Calculated properties

Formula; Symmetry; System; Method; Result; expt.
zincblende AlN; -; -; WC; mean atomic volume 11 Å³ per atom; AlN (P63mc): volume = 10.43 Å³/atom (diffraction)
cubic Ba2SbTaO6; Fm-3m; at 2.5 GPa; HSEsol; calculated energy band gap 2.5 eV; -